Computed values

We ran DFT-LDA on AlSiTe3 (space group C2/m, no. 12) and found that its computed smallest direct gap is 1.120 eV.

When Cd4MgSe4Te (space group Imm2, no. 44) is calculated with r2SCAN meta-GGA, the computed smallest direct gap is 1.180 eV.

We ran evGW0@r2SCAN on Ga3ScO6 (space group R-3) and found that its computed smallest direct gap is 4.820 eV.

We ran HSE06 hybrid DFT on Sr3Ca3SiS8 (space group R-3m, no. 166) and found that its computed smallest direct gap is 2.138 eV.

We ran DD-r2SCANH+SOC on CsRbInGaO4 (space group I-4, no. 82) (6 GPa) and found that its computed smallest direct gap is 5.648 eV.

We ran HSE06 hybrid DFT on OsRuFe2P8 (space group C2/m, no. 12) and found that its computed smallest direct gap is 1.492 eV.

When Sb4Se4BrCl3 (space group P3m1) (-3.6% uniaxial strain along [1-100]) is calculated with HSE06+D3(BJ), the computed smallest direct gap is 1.519 eV.

When Cu2Bi2O2SSe (space group P4mm) is calculated with rVV10, the computed smallest direct gap is 0.423 eV. Experiment gives BiCuOS0.5Se0.5 (alloy, P4/nmm) a band gap of 0.89 eV (infrared diffuse reflectance).

When Ga3Al2As5 (space group I-4m2) is calculated with DFT (PBEsol), the computed smallest direct gap is 0.896 eV. In the lab, Al0.40Ga0.60As (alloy, F-43m) shows a band gap of 1.92 eV (film, 296 K, band-edge photoluminescence peak energy, composition by AES).

We ran DFT (PBEsol) on SrZn2O3 (space group Cmmm) and found that its computed smallest direct gap is 1.266 eV.

We ran HSE06 hybrid DFT on Rb2LiRhBr6 (space group P-3m1, no. 164) and found that its computed smallest direct gap is 2.840 eV.

We ran DD-r2SCANH on Ga2AlP3 (space group I-4m2, no. 119) (biaxially strained by +3% in the (001) plane) and found that its computed smallest direct gap is 2.093 eV.

When MgZnSi2Sb3P (space group P1, no. 1) (-0.8% uniaxial strain parallel to [001]) is calculated with HSE06 hybrid DFT, the computed smallest direct gap is 1.289 eV, the energy relative to the unstrained cell is 0.447 meV/atom and the uniaxial stress, positive in tension is -0.679 GPa.

We ran HSE06 hybrid DFT on In4PAsSb2 (space group Pmm2) (-0.5% biaxial strain in the (001) plane) and found that its computed smallest direct gap is 0.363 eV.

When LuTaS4 (space group C2/c, no. 15) (+1% uniaxial strain parallel to [001]) is calculated with r2SCAN+SOC, the computed smallest direct gap is 0.942 eV.

We ran DFT-LDA on rock-salt ZnO (space group Fm-3m) and found that its computed smallest direct gap is 2.734 eV. In the lab, ZnO (wurtzite, P63mc) shows a band gap of 3.37 eV (bulk).